First-principles data

r²SCAN+rVV10 predicts that As₅Cu₄Y₂ [I4/mmm] has a volume of 18 Å³/atom.
r²SCAN50 gives C₂Cu₂N₂SeTe [P3m1] a calculated smallest direct gap of 4.740 eV and a median energy of the optical transitions of 9.059 eV.
HSE06 predicts that Cu3BS4 [I-42m] has a volume of 16 Å³/atom.
mTASK predicts that corundum-type gallium oxide has an onset of strong absorption (10 per μm) of 5.730 eV, a reflectance at 589 nm of 8.604 %, a refractive index at 589 nm of 1.830, an extinction coefficient at 589 nm of 0.000, a refractive index at 193 nm of 2.052 and an extinction coefficient at 193 nm of 0.215. When Ga2O3 (R-3c) is measured, the refractive index is 2.01 (film, 269 nm, at 633 nm, spectroscopic ellipsometry).
HSE06+D3(BJ) gives S₂Se₄Sn₅Te₄ [P3m1] a calculated band gap of 0.0 eV.
LDA gives AgHgIS [Pmma] (+0.8% biaxial strain parallel to (001)) a mean electron mass of 0.23 m_e.
r²SCAN gives Ir₃LaNi₂ [P6/mmm] a calculated band gap of 0.0 eV.
r²SCAN gives LuPO₄ (lutetium phosphate) [I4₁/amd] (using the LuSbO₄ cell parameters) a median energy of the optical transitions of 10.45 eV.
SevenNet-l3i5 (machine-learned potential) gives fcc iron a volume of 11 Å³/atom. When it is measured, the volume is 11.58 Å³/atom (diffraction).
PBEsol gives Cs₂S₄SrZn₂ [C2/m] an elastic Debye temperature of 226.1 K.
r²SCAN gives Hg₂SSnTe₂ [Imm2] a density of 8.219 g/cm³, a mean distance to the nearest neighbour of 2.874 Å, a lattice constant a of 4.204 Å, a lattice constant b of 6.068 Å, a lattice constant c of 12.78 Å and a mean distance from the Hg site to its 6 nearest neighbours of 3.022 Å.
HSE06 predicts that Li₆O₆W [R-3] has a calculated smallest direct gap of 5.083 eV.